AuGaTe2 (space group I-42d), same cell size and shape as AuInTe2 by PBEsol => lowest optical phonon frequency at Γ (imaginary shown as negative) 28.03 cm^-1
Au2C (space group P63/mmc), same cell size and shape as Au2B by PET-OMat-S (machine-learned potential) => lowest optical phonon frequency at Γ (imaginary shown as negative) -36.72 cm^-1
LiH (space group R3m), (0001)-plane biaxial strain: -1.5% by r2SCAN => lowest optical phonon frequency at Γ (imaginary shown as negative) 219.0 cm^-1, ⟨ε_∞⟩ 3.768, directionally averaged long-wavelength refractive index 1.941, birefringence (n_e − n_o) 0.026; vs expt.: unstrained LiH (Fm-3m): electronic permittivity = 3.6 (low temperature), refractive index = 1.9847 (at 589.2 nm, 298 K, prism refraction)
SiGe (space group Amm2) by GFN1-xTB (tight binding) => lowest optical phonon frequency at Γ (imaginary shown as negative) 59.96 cm^-1
Ru5TiSi4 (space group P4/mmm) by SevenNet-l3i5 (machine-learned potential) => lowest optical phonon frequency at Γ (imaginary shown as negative) 59.49 cm^-1
InCdAs2 (space group P2/m) by PBEsol => lowest optical phonon frequency at Γ (imaginary shown as negative) 51.03 cm^-1
ScBr2I (space group C2/m), same cell size and shape as TlBr2I by rev-vdW-DF2 => lowest optical phonon frequency at Γ (imaginary shown as negative) -160.7 cm^-1
ordered Zr0.5Ti0.5PtSi (space group P-4m2), (100)-plane biaxial strain: -2.4% by r2SCAN => lowest optical phonon frequency at Γ (imaginary shown as negative) 103.7 cm^-1
TlNiF6 (space group R-3) by PET-OMat-S (machine-learned potential) => lowest optical phonon frequency at Γ (imaginary shown as negative) 122.6 cm^-1
Hf3TiIn (space group Imm2), +3% [100] uniaxial strain by PBEsol => lowest optical phonon frequency at Γ (imaginary shown as negative) 52.50 cm^-1
ordered Hf0.25Zr0.25Ti0.5N (space group Pmmm) by PET-MAD-S 1.6 (machine-learned potential) => lowest optical phonon frequency at Γ (imaginary shown as negative) 116.0 cm^-1
Na2ZrO3 (space group Cmmm) by LDA => lowest optical phonon frequency at Γ (imaginary shown as negative) 126.6 cm^-1